According to vdW-DF-cx, ZrNiGe2 (Pmn21) has a computed band gap of 0.00 eV.
According to HSE06, a freestanding sheet of Bi3SbSe3Te3 (Pm, no. 6) (2-layer stack) has a computed band gap of 0.69 eV.
According to HSE06@PBE, Li2TaNbO6 (R3) has a computed band gap of 5.50 eV.
According to PW91, the (100) surface of NiCo2Si6 (Immm, no. 71) (7.6 Å thin film) has a computed band gap of 0.00 eV.
According to r²SCAN, a (110) film of NiPd (about 8 Å thick ({100} on the underlying cubic axes), with Au for the outermost Ni) has a computed band gap of 0.00 eV.
According to PBE, the (001) surface of tetragonal germanium oxide (5.8 Å thin film) has a computed band gap of 2.30 eV. Experiment gives bulk GeO2 (rutile, P42/mnm) a band gap of 4.68 eV.
At the PBEsol level, the (001) surface of epsilon-FeSi-type nickel monosilicide (4.5 Å thin film) shows a computed band gap of 0.00 eV. Measurements on bulk NiSi (Pnma) find a band gap of 0 eV (a metal, no gap).
According to HSE06, B1 lead sulphide has a computed band gap of 0.76 eV. In the lab, it shows a band gap of 0.41 eV (cubic, 298 K).